DFT results

| crystal | symmetry | system | theory | remark | result | experiment |
|---|---|---|---|---|---|---|
| NiMg | Pm$\bar{3}$m, No. 221 | - | DFT-PBE | - | crystallographic density D$_{x}$ 4.865 g/cm³; mean NN distance 2.640 angstrom; lattice parameter a 3.048 angstrom; average nearest-neighbor distance at the 8-coordinate Mg site 2.640 angstrom | - |
| Pd$_{6}$Ge$_{2}$Si | P$\bar{6}$, No. 174 | - | PET-OMat-S (machine-learned potential) | - | single-crystal elastic constant C44 70.41 GPa; VRH Poisson's ratio 0.371; polycrystalline longitudinal sound velocity 4.558 km s⁻¹; v$_{t}$ (polycrystal) 2.062 km s⁻¹; Debye characteristic temperature from elastic data 279.8 K | - |
| ordered BiSbSe$_{1.5}$Te$_{1.5}$ | Cm, No. 8 | +3% equibiaxial strain in (001) | PBE+D3(BJ) | - | largest Bi–ligand distance in the first coordination shell 3.218 angstrom; out-of-plane strain normal to (001) -2.556 % | - |
| cesium lead iodide | Pm$\bar{3}$m, No. 221 | pressurized to 2 GPa | DFT-PBE | - | orientationally averaged effective hole mass (harmonic average) 0.102 m₀; Hill-averaged shear modulus G$_{H}$ 8.71 GPa; polycrystalline Young's modulus (Hill) 23.26 GPa; single-crystal elastic constant C11 54.95 GPa; single-crystal elastic constant C12 7.82 GPa | - |
| InGa$_{2}$As$_{3}$ | P3m1, No. 156 | - | DFT-r2SCAN | - | V/N 24.6 Å^3/atom | - |
| ordered GaTe$_{0.5}$Se$_{0.5}$ | P3m1, No. 156 | - | PBE+D3(BJ) | - | V/N 27.2 Å^3/atom | - |
| LaLiO$_{2}$ | P3m1, No. 156 | - | DFT-PBE | - | calculated E$_{gap}$ 2.12 eV | - |
| CuAu-I Ga$_{0.5}$Al$_{0.5}$As | - | (001)-plane biaxial strain: -1.5%, cell clamped out of plane | GFN1-xTB (tight binding) | - | strain energy per atom 4.608 meV per atom; mean in-plane stress σ$_{∥}$ (positive = tensile) -2.238 GPa | - |
| In2AlSb2As | P3m1 | - | PET-MAD-S 1.6 (machine-learned potential) | without LO-TO splitting | ω$_{max}$(Γ) 346 1/cm | - |
| LiPt$_{7}$ | Fm$\bar{3}$m, No. 225 | - | AM05 | - | V/N 14.4 Å^3/atom | volume = 14.41 Å³/atom (diffraction) |
| Fe2CoPt3Ni2 | Pmm2 | +6.75% shear strain between [001] and [010] | SCAN | - | magnetization M 1.41 μB/atom | - |
| TiIrCo2 | P4/mmm | -1% biaxial strain in the (110) plane | MACE-MPA-0 (machine-learned potential) | - | V/N 12.6 Å^3/atom | - |
| indium monosulfide | C2/m, No. 12 | - | PET-MAD-S 1.6+D3(BJ) (machine-learned potential) | without LO-TO splitting | ω$_{max}$(Γ) 304 1/cm | InS (Pnnm): highest zone-centre phonon = 317.6 cm⁻¹ (single crystal, 300 K, Raman scattering) |
| HfTaPd2Si4 | Pm | +2% biaxial strain in the (100) plane | DFT-PBE | - | V/N 16.4 Å^3/atom | - |
| strontium zirconate | Pnma, No. 62 | [010] axis strained uniaxially by -1.5% | HSEsol | - | calculated direct band gap 5.377 eV | - |
| titanium orthosilicate | P$\bar{3}$m1, No. 164 | - | rigid-ion Morse (force field) | - | single-crystal elastic constant C44 28.34 GPa; VRH Poisson's ratio 0.351; polycrystalline longitudinal sound velocity 8.926 km s⁻¹; v$_{t}$ (polycrystal) 4.271 km s⁻¹; Debye characteristic temperature from elastic data 526.9 K | - |
| Ni2Ge | P63/mmc | - | DFT (LDA) | - | electronic DOS in a window of about ±0.2 eV centered on the Fermi energy 0.637 states/eV per atom | - |
| SnPBr | P3m1, No. 156 | - | DFT-HSE06 | - | calculated E$_{gap}$ 1.31 eV | - |
| ordered TiTa$_{0.5}$Nb$_{0.5}$Ru$_{2}$ | P4/mmm, No. 123 | (001)-plane biaxial strain: +2%, cell clamped out of plane | DFT-PBEsol | - | strain energy per atom 19.54 meV per atom; mean in-plane stress σ$_{∥}$ (positive = tensile) 9.807 GPa | - |
| ordered In$_{0.5}$Al$_{0.5}$N | Cm, No. 8 | - | DFT-PBE | - | calculated E$_{gap}$ 1.12 eV | In0.5Al0.5N (alloy, wurtzite, P63mc): optical gap = 2.56 eV (film, sputtered on sapphire, degenerate n-type 10^20-10^21 cm-3, Burstein-Moss shifted) |
| Hf$_{3}$Ti$_{4}$N$_{7}$ | R$\bar{3}$m, No. 166 | pressurized to 16 GPa | SCAN | - | V/N 9.8 Å^3/atom | - |
| Ag$_{3}$Cu$_{3}$Sn$_{2}$ | Pm, No. 6 | [001] axis strained uniaxially by +1.6% | r2SCAN+D3(BJ) | - | V/N 16.2 Å^3/atom | - |
| ordered In$_{0.25}$Ga$_{0.5}$Al$_{0.25}$P | P$\bar{4}$m2, No. 115 | [001] axis strained uniaxially by +1.5% | DFT-PBEsol | without LO-TO splitting | ω$_{max}$(Γ) 438 1/cm | - |
| siderite (iron carbonate) | - | +1.6% equibiaxial strain in (0001) | DFT (LDA) | - | electronic DOS in a window of about ±0.2 eV centered on the Fermi energy 1.020 states/eV per atom; spin polarisation of the electronic states near the Fermi level -100 %; maximum site-projected spin moment 3.565 μ_B | unstrained FeCO3 (calcite type, R-3c): ordered moment = 5 μB (for Fe, neutron diffraction) |
| InAuO | Cmme, No. 67 | - | revPBE | - | electronic DOS in a window of about ±0.2 eV centered on the Fermi energy 0.055 states/eV per atom | - |
| WRu$_{2}$Al | P4/mmm, No. 123 | - | DFT-PBE | - | electronic DOS in a window of about ±0.2 eV centered on the Fermi energy 0.579 states/eV per atom; average electron speed at the Fermi level 4.809 10⁵ m/s | - |
| zincite (zinc oxide) | - | - | GLLB-SC | - | calculated E$_{gap}$ 2.32 eV | band gap = 3.37 eV (powder, 10 K, photoluminescence) |
| tin monoxide | - | two-dimensional crystal | DFT (LDA) | - | ionisation energy 5.70 eV | - |
| aluminum tantalate | Cmmm, No. 65 | - | DFT-PBE | - | calculated E$_{gap}$ 1.97 eV | - |
| NbMo | Cmm2, No. 35 | -1.5% equibiaxial strain in (001) | PET-OMAD-S (machine-learned potential) | - | strain energy per atom 6.017 meV per atom; mean in-plane stress σ$_{∥}$ (positive = tensile) -4.007 GPa | - |
| TaMoS4 | P-3m1 | - | PBE+D3(BJ) | - | electronic DOS in a window of about ±0.4 eV centered on the Fermi energy 0.316 states/eV per atom | - |
| YPd4B | P6/mmm | - | PET-OMat-S (machine-learned potential) | - | lowest optical phonon frequency at Γ (imaginary shown as negative) 52.13 1/cm | - |